First-principles data

r²SCAN run on TiV2Se4 (space group C2/m) finished: density = 5.57 g/cm³, energy above competing phases = 28 meV/atom, cohesive energy = 4.59 eV/atom
r²SCAN run on Ni2CuIn (space group Fm-3m), (331) surface, no spin finished: work function = 4.53 eV
DD-r²SCANH with spin-orbit coupling run on Tl2GeS3 (space group P-1) finished: computed band gap = 2.69 eV; vs lab value: band gap 2.3 eV
r²SCAN run on NiGeSb (space group P21/c) finished: density = 7.78 g/cm³, energy above competing phases = 49 meV/atom, cohesive energy = 3.83 eV/atom, states at Fermi level = 0.19 per eV per atom
r²SCAN run on FeCo4Ga (space group C2/m), dilute V impurity finished: heat of solution of V = -0.31 eV, heat of solution of V at saturation = 0.44 eV, change of volume by one atom of V = -0.4 Å³
band alignment in G0W0 (on r²SCAN's bands) run on luzonite-type In0.25Ga0.75P (space group P-43m), (110)-oriented surface finished: ionisation energy by G0W0 = 6.16 eV, electron affinity by G0W0 = 3.92 eV, margin for making hydrogen at pH 7 by G0W0 = 0.11 eV, margin for making oxygen at pH 7 by G0W0 = 0.90 eV, limiting margin for splitting neutral water by G0W0 at the most stable face = 0.11 eV
HSE run on CuInTe2 (copper indium telluride) (space group I-42d) finished: computed least direct gap = 1.02 eV, computed band gap with spin-orbit coupling = 0.77 eV; vs lab value: band gap 0.96 eV (approximate), band gap 1.06 eV
r²SCAN+D4 run on Y2OS2 (space group P2_1/c) finished: net magnetic moment = 0.00 μB/atom